Calculations on Zn₄SSe₂Te (space group Cm) with PBEsol yield a K_0 of 63 GPa.

Calculations on W₂NaCs₃O₈ (space group P-3m1) with WC (remark: doubtful: it includes the strain energy of another functional's geometry) yield an E_f of -2.21 eV/atom.

Calculations on AlCo₂Ge (space group P4/mmm) (on the lattice of Co2AlSi) with r2SCAN yield a magnetic moment per atom of 0.32 Bohr magnetons per atom.

With PET-MAD-S 1.6 (machine-learned potential), we obtain for Mo6GeSi (space group Pm-3) a mean atomic volume of 14.9 A^3/atom.

With ωB97X, we obtain for magnesium metagermanate ilmenite a calculated VBM–CBM gap of 11.11 eV. As measured, MgGeO3 (Pbca) has an optical gap of 5.68 eV (polycrystal, 295 K, diffuse reflectance).

With r2SCAN, we obtain for TaB2 (space group Pmmn) a λ_ep of 0.761 and an electron MFP at 300 K of 4.088 nm.

Calculations on InCuNi₂ (space group P4/mmm) with PET-OMAD-S (machine-learned potential) yield a K_0 of 156 GPa.

Calculations on Cu₂BaAs₂ (space group P4/mmm) with vdW-DF2 yield a mean atomic volume of 23.8 A^3/atom.

With LDA, we obtain for CdMgTeS (space group Pm) (+5.4% shear strain between [001] and [010]) a calculated VBM–CBM gap of 0.79 eV.

Calculations on ZnRhHf₄ (space group P4/mmm) with TPSS yield a D(E) averaged from about 0.2 eV below to about 0.2 eV above E_F of 0.631 states/eV per atom.

With MS1, we obtain for MoZn₃O₆ (space group R-3) a calculated VBM–CBM gap of 1.99 eV.

Calculations on B3As2Sb (space group Imm2) (+3% uniaxial strain along [010], other dimensions held) with r2SCAN yield a ΔE vs. the undeformed cell of 11.81 meV/atom and a σ (uniaxial, tension positive) of 8.140 GPa.

Calculations on TiZrHfN₃ (space group P-6m2) with r2SCAN yield a density of 8.978 g cm⁻³, an average nearest-neighbour interatomic distance of 2.217 Å, a unit cell dimension a of 3.094 Å, a lattice constant c of 16.04 Å and a mean distance d_avg of the 6 nearest atoms from the Ti site of 2.188 Å.

Calculations on Ga₃Sc₂N₅ (space group Imm2) with TASK yield an electron effective mass of 0.79 m_0.

Calculations on Rh₅Ti (space group Cmmm) with MACE-MPA-0 (machine-learned potential) yield a K_0 of 248 GPa.

With PBEsol, we obtain for MgSiAsP (space group I2₁2₁2₁) a harmonic mean of the directional hole effective masses of 0.280 m_0, a shear modulus (VRH average) of 29.35 GPa, a Hill Young's modulus E_H of 77.05 GPa, an ω_max(Γ) of the simulation cell of 464.5 cm-1, an E_mix (ref. MgSiP₂ and MgSiAs₂, both I-42d) of 4.813 meV/atom and a Voigt-Reuss-Hill Poisson ratio ν_VRH of 0.313.